HSE gives a neutral Rb(i) center in Li4RbCsSb2 (Pmm2) (supercell of 32 atoms) (remark: doubtful: the k-mesh, or the interpolation on it, may be too coarse) a calculated largest gap near EF of 0.952 eV, a total magnetic moment per cell of 1 Bohr magnetons and a highest spin moment of any atom of 0.032 Bohr magnetons. r²SCAN+D3(BJ) predicts that a Te(S) center in HgAg2SiSSe3 (Cm) (1/4 substitution) has a calculated largest gap near EF of 0.317 eV and a calculated HOMO-LUMO gap of 0.317 eV. HISS gives a neutral P(In) center in Al3InP3As (Pmm2) (supercell of 32 atoms) a calculated largest gap near EF of 0.956 eV. HSE06@PBE gives a neutral V(Si) center (site 1 of 2) in ordered Sn0.25Si0.75O2 (C2) (supercell of 24 atoms) (remark: doubtful) a calculated largest gap near EF of 2.160 eV. B3LYP gives a vanadium substitutional on gallium (site 2 of 2) in gamma-gallium selenide (R3m) (7.14% V doping) a calculated largest gap near EF of 2.239 eV, a calculated HOMO-LUMO gap of 2.239 eV, a total magnetic moment per cell of 2 Bohr magnetons and a highest spin moment of any atom of 1.935 Bohr magnetons. When undoped GaSe (R3m) is measured, the band gap is 2.0 eV. HISS predicts that a Zn(In) center in FeInB2O6 (R-3) (1/4 substitution) (remark: not the ground state; doubtful: the run may have ended in a false, metastable or unconverged electronic or spin state) has a calculated largest gap near EF of 3.896 eV and a calculated HOMO-LUMO gap of 0.000 eV. r²SCAN predicts that a neutral V(La) center in lanthanum niobate (LaNbO4) (P21) (supercell of 24 atoms) (remark: doubtful) has a calculated largest gap near EF of 1.925 eV. Measurements on LaNbO4 (C2/c) find an optical gap of 4.35 eV (from a fit that allows for excitons, at an unstated temperature, by diffuse reflectance, on a powder). HSE gives a vanadium substitutional on tungsten (next to 5 S and 1 Te) in a sheet of ordered WS1.5Te0.5 (1/12 substitution) a calculated largest gap near EF of 0.926 eV, a calculated HOMO-LUMO gap of 0.437 eV, a total magnetic moment per cell of 1 Bohr magnetons and a highest spin moment of any atom of 0.951 Bohr magnetons.